Simulation summary

r²SCAN+rVV10 gives Bi₂Sr₃O in Cmcm a magnetic moment per atom of 0.00 μ_B/atom.
r2SCAN meta-GGA predicts that Ir₅CaSi₃ in P6₃/m has a magnetic moment per atom of 0.00 μ_B/atom.
r²SCAN+rVV10 gives TiSbTe₄ in C2/m (remark: the magnetic order is undecided) a magnetic moment per atom of 0.01 μ_B/atom.
DFT (PBEsol) gives CdPo in P6₃mc a magnetic moment per atom of 0.00 μ_B/atom.
r²SCAN+rVV10 gives AcTlTe₂ in Fm3̄m a magnetic moment per atom of 0.00 μ_B/atom.
r²SCAN+rVV10 predicts that Au4Bi2S in Pm has a magnetic moment per atom of 0.00 μ_B/atom.
r²SCAN+rVV10 gives Sn₃S₅ in P2₁/m a magnetic moment per atom of 0.00 μ_B/atom.
r²SCAN+rVV10 gives Ir₂SnO₆ in P4₂/mnm a magnetic moment per atom of 0.00 μ_B/atom.
r2SCAN meta-GGA predicts that Ti₂Rb₂C₉S₄ in P3̄m1 (remark: the magnetic order is undecided) has a magnetic moment per atom of 0.09 μ_B/atom.
r²SCAN+rVV10 predicts that Nb₂ZrO₅ in P2₁/c has a magnetic moment per atom of 0.00 μ_B/atom.
r2SCAN meta-GGA gives Zn₅N₃ in R3̄ a magnetic moment per atom of 0.00 μ_B/atom.
r2SCAN meta-GGA predicts that WN2 in Pn-3m has a magnetic moment per atom of 0.00 μ_B/atom.
revTPSS gives Co₇Sm₅BH₉ in P4/nmm (remark: 4f moments left out; the magnetic order is undecided) a magnetic moment per atom of 0.46 μ_B/atom.
r2SCAN meta-GGA predicts that Ti5B8N in R-3m has a magnetic moment per atom of 0.00 μ_B/atom.
r2SCAN meta-GGA predicts that CaHfGe2 in R-3m has a magnetic moment per atom of 0.00 μ_B/atom.
r2SCAN meta-GGA predicts that YIn3O3 in P3m1 has a magnetic moment per atom of 0.00 μ_B/atom.
r2SCAN meta-GGA predicts that AgLa₃O₅ in Pbcm has a magnetic moment per atom of 0.00 μ_B/atom.
r2SCAN meta-GGA gives Ni₃V₅Hf₂ in Pmma a magnetic moment per atom of 0.00 μ_B/atom.
r²SCAN+rVV10 gives Cu₃Te₄Cl₄ in Cmce a magnetic moment per atom of 0.00 μ_B/atom.
r²SCAN+rVV10 gives ZrAl₂S₅ in P3m1 a magnetic moment per atom of 0.00 μ_B/atom.
r2SCAN meta-GGA gives Bi₂Sn₂SrAs₂ in R3̄m a magnetic moment per atom of 0.00 μ_B/atom.
r²SCAN+rVV10 gives Co2Al2S5 in Pm a magnetic moment per atom of 0.00 μ_B/atom.
r²SCAN+U gives CuO in P3₁21 a magnetic moment per atom of 0.00 μ_B/atom.
r²SCAN+rVV10 gives Sc₂MnSe₄ in C2/m a magnetic moment per atom of 0.00 μ_B/atom. As measured, Sc2MnSe4 (Fd-3m) has a saturation moment per atom of 0.6786 μB (single crystal, in a saturating field, 0.5 K, pulsed-field magnetization to 23 T).